| Compound | Symmetry | Case | lab value | Functional | Remark | VBM depth below vacuum [eV] |
|---|---|---|---|---|---|---|
| Cd$_2$In$_2$O$_5$ | #164 | 2D slab, 1 layer | - | PBE+D3(BJ) | - | 7.70 |
| ordered ScSbSe$_2$Te$_{0.25}$S$_{0.75}$ | - | 2D slab | - | DFT-LDA | doubtful | 5.07 |
| InGaAsBi (11$\bar{2}$0) surface | #160 | 4.5 Å film | - | GGA-PBE | - | 4.73 |
| ordered GaAs$_{0.5}$P$_{0.5}$ (010) surface | #8 | 17.6 Å film | - | GGA-PBE | - | 4.97 |
| MgGeSi$_2$O$_6$ | #146 | 2D slab, 1 layer | - | rev-vdW-DF2 | doubtful | 4.76 |
| CdAsO3 | - | sheet | - | rSCAN | - | 7.70 |
| ordered In$_{0.5}$GaAl$_{0.5}$S$_3$ | #8 | 2D slab, 2 layers | - | PBE+D3(BJ) | doubtful | 6.30 |
| GeSb$_2$Se$_4$ | #160 | 2D slab, 1 layer | - | DFT-LDA | doubtful | 5.12 |
| InSbSTe$_2$ | #160 | 2D slab, 1 layer | - | PBE+D3 | doubtful | 5.29 |
| clausthalite (PbSe) | - | (110)-oriented surface, 13.1 Å film | - | r2SCAN meta-GGA | - | 4.82 |
| ferroelectric orthorhombic ZrO$_2$ (100) surface | - | 8.0 Å film | - | r2SCAN+rVV10 | doubtful: the cells may differ in a second way, such as a distortion that only some of them made, so their differences needn't come from the stated change | 7.64 |
| SiO$_2$ (010) surface | #33 | 10.6 Å film | SiO2 (amorphous): ionisation energy = 9.4 eV | GGA-PBEsol | - | 8.03 |
| ordered In$_{0.5}$Al$_{0.5}$N (010) surface | #8 | 6.6 Å film | - | BLYP+D3 | - | 5.01 |
| ordered Al$_{0.25}$In$_{0.75}$Se | #1 | 2D slab, 2 layers | - | PBE0@PBE | doubtful | 6.11 |
| ordered ZnSe$_{0.5}$S$_{0.5}$ (11$\bar{2}$0) surface | #156 | 3.9 Å film | - | PBE0+D3(BJ)-ATM | - | 7.17 |
| ordered In$_{0.5}$Al$_{0.5}$P$_{0.5}$As$_{0.5}$ (010) surface | #6 | 18.4 Å film | - | GGA-PBEsol | - | 5.21 |
| SnGeSSe | R3m | (11-20) surface, 4.0 Å film | - | r2SCAN+rVV10 | - | 5.04 |
| TiO2-II | Pbcn | (001) surface, 4.9 Å film | TiO2 (P42/mnm): ionisation energy = 7.57 eV (single crystal, (001) face, UPS work function plus XPS valence-band edge) | PBE+U | - | 6.65 |
| SnGeSi$_4$ (010) surface | #8 | 6.0 Å film, hydrogen-capped | - | GGA-PBEsol | - | 4.77 |
| wurtzite AlP (10$\bar{1}$0) surface | #186 | 16.7 Å film | - | HSE06@PBE | - | 6.16 |
| rock-salt SrO (110) surface | - | 3.6 Å film | - | HSE06@PBE | - | 4.38 |
| W$_2$MoS$_4$Se$_2$ | - | 2D slab | - | revTPSS | doubtful | 5.85 |
| 3R-MoSe$_2$ | - | 2D slab, 1 layer | - | r2SCAN+rVV10 | - | 5.58 |
| CrOBr | - | sheet | - | PBE+U | - | 6.11 |